DFT results

In₂MoO₆ (space group P3̄1m) | PBEsol (remark: without LO-TO splitting) | top zone-centre optical mode 783 cm^-1
In2Al2P3Bi (space group Pm) | MACE-MPA-0 (machine-learned potential) | atomic volume 25.9 Å3/atom
TiPO₄ (space group Cmcm), +1% biaxial strain in the (010) plane | PBEsol | cell length a 5.537 Å | unit cell dimension b 7.963 Å | unit cell dimension c 5.879 Å | D_calc 3.660 g/cm^3 | avg. NN distance r_NN 1.621 Å | minimum first-shell distance around O 1.536 Å [experimental value: TiPO4 (Cmcm): a = 5.298, b = 7.911, c = 6.347 Å (diffraction, on the paper's own axes)]
W₃SnC (space group Pm3̄m) | SevenNet-l3i5 (machine-learned potential) | G_H 55.05 GPa | Young's modulus (Voigt–Reuss–Hill average) 152.9 GPa | C11 340.0 GPa | C12 172.8 GPa | C44 41.36 GPa | ν (Hill average) 0.389
romarchite (SnO), +3% biaxial strain in the (001) plane | LDA | calculated bandgap energy 0.56 eV [experimental value: unstrained SnO (P4/nmm): band gap 0.7 eV]
ZrNb₄AlN₆ (space group P3m1) | PET-OMat-S (machine-learned potential) | formation enthalpy -1.09 eV/atom
ordered Si₀.₅Ge₀.₅ (space group P6₃/mmc) | MS2 | calculated bandgap energy 0.00 eV [experimental value: Si0.5Ge0.5 (alloy, amorphous): optical gap 1.43 eV (film, hydrogenated a-Si,Ge:H, about 50 at.% Ge, magnetron sputtered, Tauc plot)]
PtAgCu₄ (space group Pm), +0.5% biaxial strain in the (001) plane | PBEsol | calculated bandgap energy 0.00 eV
Ge₄SSeTe₂ (space group C2/m) | MACE-MPA-0 (machine-learned potential) | atomic volume 24.1 Å3/atom
PtAgGa4 (space group P4/mmm) | PBE | density of electronic states g(E) within roughly 0.2 eV on either side of the Fermi level 0.377 states/eV per atom
HfZrSn2Se8 (space group C2), -3% biaxial strain in the (010) plane, other dimensions held | HSE06@PBE (remark: doubtful: the step to a band edge, which was taken from another method's bands, may not hold here) | calculated smallest direct gap 1.623 eV
B1 ScSb | LDA | density of electronic states g(E) within roughly 0.2 eV on either side of the Fermi level 0.188 states/eV per atom | average electron speed at the Fermi level 6.947 10⁵ m/s
GeSb₂S₄ (space group I4̄m2) | SevenNet-0 (machine-learned potential) (remark: without LO-TO splitting) | top zone-centre optical mode 214 cm^-1
CdI₂, freestanding sheet | rSCAN | calculated bandgap energy 2.91 eV
Au₂AgSn (space group C2/m), at 0.5 GPa | PBEsol | density of electronic states g(E) within roughly 0.2 eV on either side of the Fermi level 0.274 states/eV per atom | average electron speed at the Fermi level 10.43 10⁵ m/s
ordered CoGe₀.₄Si₀.₆ (space group P4/mmm), at 2 GPa | r2SCAN | density of electronic states g(E) within roughly 0.2 eV on either side of the Fermi level 0.305 states/eV per atom | spin polarization around the Fermi energy -12.56 % | maximum spin magnetic moment on a single atom 0.914 μ_B
In3Se2S (space group Cm), +2% biaxial strain in the (100) plane | PBE+D3(BJ) | cell length a 20.02 Å | unit cell dimension b 4.067 Å | unit cell dimension c 9.609 Å | D_calc 5.084 g/cm^3 | avg. NN distance r_NN 2.606 Å | minimum first-shell distance around In 2.542 Å
Ge₂SiC (space group P6̄m2) | rev-vdW-DF2 (remark: doubtful) | density of electronic states g(E) within roughly 0.2 eV on either side of the Fermi level 0.185 states/eV per atom
cubic ZrO2 (space group Fm-3m) | LDA | directional harmonic mean hole mass ⟨1/m_h*⟩⁻¹ 0.706 m0
ZrMoN₂ (space group P3̄m1), +1.5% biaxial strain in the (11-20) plane | PET-OMat-S (machine-learned potential) | atomic volume 11.4 Å3/atom
GeC₇ (space group P4̄3m), +1% biaxial strain in the (001) plane | GFN1-xTB (tight binding) | directional harmonic mean hole mass ⟨1/m_h*⟩⁻¹ 0.461 m0 | energy relative to the unstrained structure 3.374 meV atom⁻¹ | average in-plane stress (tensile positive) 7.488 GPa
ordered AlSe₀.₆₂₅S₀.₃₇₅ (space group P3m1) | PBE+D3(BJ) (remark: without LO-TO splitting) | top zone-centre optical mode 478 cm^-1
Y2HfTiO7 (space group Cm) | r2SCAN | cell length a 25.73 Å | unit cell dimension b 3.734 Å | unit cell dimension c 5.786 Å | D_calc 6.180 g/cm^3 | avg. NN distance r_NN 1.985 Å | β angle of the conventional unit cell 93.70 °
GdFeO3-type YVO₃ | PBE | D_calc 5.505 g/cm^3 | avg. NN distance r_NN 2.056 Å | cell length a 5.629 Å | unit cell dimension b 7.637 Å | unit cell dimension c 5.273 Å | mean distance d_avg of the 6 nearest atoms from the V site 2.018 Å [experimental value: a = 5.278, b = 5.606, c = 7.574 Å (orthorhombic distorted perovskite (GdFeO3 type), 295 K, Pbnm setting, neutron powder diffraction, on the paper's own axes)]
FeNiCl4 (space group C2/m) | rev-vdW-DF2 | net magnetization 1.00 μ_B/atom
La₂TeO₆ (space group R3̄) | PBEsol | conduction-band effective mass 0.92 m0
Sr₂MgGe₂O₇ melilite | rigid-ion Morse (force field) | atomic volume 15.7 Å3/atom
trigonal Te (space group P3121), +2% biaxial strain in the (0001) plane | LDA (remark: without LO-TO splitting) | top zone-centre optical mode 127 cm^-1 [experimental value: unstrained Te (hexagonal (trigonal) tellurium, P3121): highest zone-centre phonon 141.1 cm⁻¹ (Raman)]
WSO₆ (space group P4/mmm) | PBE | density of electronic states g(E) within roughly 0.2 eV on either side of the Fermi level 0.481 states/eV per atom
NbNi3 (space group Pmmn) | PBE | density of electronic states g(E) within roughly 0.2 eV on either side of the Fermi level 0.647 states/eV per atom
beta-tin Ge | rSCAN | calculated bandgap energy 0.00 eV
YGaAlN₃ (space group Cm), +3% uniaxial strain along [100], other dimensions held | PBEsol (remark: doubtful) | directional harmonic mean hole mass ⟨1/m_h*⟩⁻¹ 1.318 m0